Within DFT-r2SCAN, YTc2 in Pnnm is found to have a bulk modulus K of 156 GPa. anatase hafnium oxide in I4_1/amd, no. 141 was studied in DFT-r2SCAN, where its bulk modulus K equals 195 GPa. In the lab, HfO2 (PbCl2 type, Pnma) shows a bulk modulus of 340 GPa. Within r2SCAN+rVV10, trigonal ordered Na0.5Li0.5Ga3SnP4 in P3m1, no. 156 is found to have a bulk modulus K of 61 GPa. Within DFT-r2SCAN, rhombohedral Mn3 Si2 V3 in R32, no. 155 is found to have a bulk modulus K of 86 GPa. Within DFT-r2SCAN, orthorhombic C3 Ti2 V1 in Immm, no. 71 is found to have a bulk modulus K of 282 GPa. monoclinic ScVO4 (scandium vanadate) in P2/c, no. 13 was studied in DFT-r2SCAN, where its bulk modulus K equals 159 GPa. As measured, ScVO4 (zircon, I41/amd) has a bulk modulus of 178 GPa (300 K, high-pressure powder XRD). Within DFT-r2SCAN, ZrO2 in Pca21 is found to have a bulk modulus K of 206 GPa. When ZrO2 (P21/c) is measured, the bulk modulus is 159 GPa (powder, 298 K, synchrotron X-ray diffraction under hydrostatic pressure). rhombohedral Be1 Se2 Zn1 in R3m, no. 160 was studied in r2SCAN+rVV10, where its bulk modulus K equals 73 GPa. Within DFT-r2SCAN, hexagonal B8 Hf3 Pb1 Ti2 in P-6m2, no. 187 is found to have a bulk modulus K of 207 GPa. Within DFT-r2SCAN, 2H-BaCoO3 in P63/mmc is found to have a bulk modulus K of 101 GPa. Within DFT-r2SCAN, Ir2Si in Fm-3m is found to have a bulk modulus K of 277 GPa. tetragonal H1 In1 Y2 in P4/nmm, no. 129 was studied in DFT-r2SCAN, where its bulk modulus K equals 62 GPa.